First-principles data

At the r2SCAN level, Ba₃SrTa₂O₉ (barium strontium tantalum oxide) [P3̄m1, No. 164] (remark: doubtful: the result may have an error that comes from the set-up or the analysis) shows a m_h* (harmonic average over directions) of 1.677 m_0.
According to r²SCAN-L, intermetallic CrAu₄ [I4/m, No. 87] has a N(E) within ~0.4 eV of E_F of 0.500 states/eV per atom, a degree of spin polarisation around E_F of 40.23 % and a maximum spin magnetic moment on a single atom of 3.753 Bohr magnetons. As measured, it has an ordered moment of 3.2 μB (Au4X structure, for Cr, literature magnetic measurement).
According to r²SCAN+SOC, Mo₂AsS₂(010) surface [P2₁/m, No. 11] (9.5 Å thick film) (remark: doubtful: it includes the strain energy of another functional's geometry) has a γ_surf of 1.21 J/m^2.
At the LAK level, In₄Ga₄P₇As [Cm, No. 8] (remark: doubtful: it includes the strain energy of another functional's geometry) shows an enthalpy of formation of -0.47 eV per atom.